Calculated properties

Crystal  Symmetry  Case  Functional  Remark  Result  experimental value
Ag₂Hg₆BiSbO₁₂  R3̄  -  GW (G0W0@r²SCAN)  -  computed E_g 1.70 eV  -
YIn6  P4/nbm  -  HISS  -  computed E_g 0.00 eV  -
SnSi3  Pmmn  (100) surface, 10.1 Å film, hydrogen-capped  HISS+SOC  -  computed E_g 1.98 eV  -
Ga₂AlSb₃  P31m  Sn_Al, 1/6 substitution  GGA-PBEsol  doubtful  energy of substitution 0.71 eV  -
(001)-oriented Pd₈GaGe₂ surface  Immm  thickness t = 11.6 Å  GGA-PBEsol  -  vacuum work function 4.93 eV  -
RhAuSn₂  P3̄m1  -  GGA-PBEsol  -  electronic DOS in a window of about ±0.4 eV centered on the Fermi energy 0.459 states/eV per atom  -
PdAuSn  I4mm  -  MACE-MPA-0 (machine-learned potential)  -  softest optical mode frequency at q = 0 (negative if unstable) 81.34 cm^-1  -
Mg₄Sc₃Ag  P4/mmm  Ti_Sc (14-fold site), 1/12 substitution  AM05  -  electronic DOS in a window of about ±0.4 eV centered on the Fermi energy 0.887 states/eV per atom; electron spin polarization in an energy window around E_F -0.59 %; net magnetic moment of the simulation cell (spin only) 0.354 Bohr magnetons; max. atomic spin moment m_s 0.909 Bohr magnetons  -
SrTiPt₂Al  I4̄m2  V_Sr⁰, periodic cell with 25 atoms  v2-sregTM  -  electronic DOS in a window of about ±0.4 eV centered on the Fermi energy 0.909 states/eV per atom  -
Rb₃NbSe₃Te  Cmc2₁  -  HSE  -  E_f -1.16 eV per atom  -
GaAl₅N₆  P3m1  C_N (site 5 of 6), 16.7% C substitution  HSE  doubtful  computed largest gap near E_F 2.711 eV; net magnetic moment of the simulation cell (spin only) 0.121 Bohr magnetons; max. atomic spin moment m_s 0.067 Bohr magnetons  -
PtPdV6Si2Ge2  Pm  -  HISS  -  electronic DOS in a window of about ±0.4 eV centered on the Fermi energy 0.367 states/eV per atom  -
Hf₅ZrVN₇  R3m  C_N (site 5 of 7), 4.76% C substitution  GAM  doubtful  net magnetic moment of the simulation cell (spin only) 4.314 Bohr magnetons  -
B1 zirconium(III) nitride  -  -  MS-B86bl  -  electronic DOS in a window of about ±0.4 eV centered on the Fermi energy 0.324 states/eV per atom  -
InGaAlAs₃  C2  V_Al⁰ (site 2 of 2), 36-atom supercell, elemental reference states  r²SCAN+D3(BJ)  -  E_f 4.10 eV  -
Fe₅Ir  Cmmm  -  DFT-LDA  -  net spin moment 2.04 μB per atom  -
Rb₂PoBr₆  Fm3̄m  Te_Po, 1/4 substitution  GGA-PBEsol  -  energy of substitution 0.48 eV  -
Al5As2Sb3  R3m  (11-20) surface, 6.3 Å film  DFT-LDA  doubtful: it includes the strain energy of another functional's geometry  surface energy γ 0.77 J/m2  -
(100)-oriented Ba₂Cu₂Cd₂S₅ surface  C2/m  thickness t = 13.2 Å  GGA-PBEsol  -  electron affinity (EA) 2.60 eV  -
Hf2N2O  C2/m  -  r²SCAN  -  closest atom–atom distance 2.044 Å  -
Al₈SiCN₄S₂  Amm2  -  HSE  -  electronic DOS in a window of about ±0.4 eV centered on the Fermi energy 0.062 states/eV per atom  -
(001)-oriented Ti₂Rh surface  I4/mmm  thickness t = 19.4 Å  HSEsol  doubtful: it includes the strain energy of another functional's geometry  surface energy γ 3.25 J/m2  -
(100)-oriented CoPtPdNi surface  I4̄m2  thickness t = 3.8 Å  HSE  doubtful: it includes the strain energy of another functional's geometry  surface energy γ 1.73 J/m2  -
B19 TiPd  Pmma  (100) surface, 11.3 Å film  HSE  -  computed E_g 0.00 eV  -
In₂Al₂AsSb₃  Cm  P_As (next to 3 Al and 1 In), 1/6 substitution  PBE0  -  computed largest gap near E_F 0.823 eV; computed occupied-unoccupied gap 0.823 eV  -
(112̄0)-oriented Pb₃CdS₂Se₂ surface  R3̄m  thickness t = 8.3 Å  PET-MAD-S 1.6 (machine-learned potential)  -  surface energy γ 0.25 J/m2  -
(101̄0)-oriented Sr₆PtBi₂ surface  P6̄2m  thickness t = 22.9 Å  GGA-PBEsol  -  surface energy γ 0.48 J/m2  -
(112̄0)-oriented Fe₃Co₃Ni surface  R3m  thickness t = 3.7 Å  r²SCAN  -  vacuum work function 4.02 eV  -
Pt₃Ni₅GeSi₃  Pm  Ge_Si⁰ (next to 6 Ni and 3 Pt), 24-atom supercell, elemental reference states  DFT-LDA  doubtful: it includes the strain energy of another functional's geometry  E_f 0.84 eV  -
rhombohedral Ba₂BiTaO₆  -  Re_Ta, 1/4 substitution  HSE  doubtful  computed largest gap near E_F 1.322 eV  Ba2BiTaO6 (R-3): band gap 3.2 eV (film, 40 nm, optical absorption)
La₂Ru₄AlIn₃B₂  I4mm  -  GGA-PBEsol  -  E_f -0.43 eV per atom  -
Cu2Al  -  (10-10) film, about 11 Å thick ({211} on the underlying cubic axes), with Ag for the outermost Al  GGA-PBEsol  -  avg. NN distance r_NN 2.450 Å; thickness between the outermost atoms 9.582 Å; nearest-neighbour distance from a substitution site to the rest of the slab 2.518 Å  -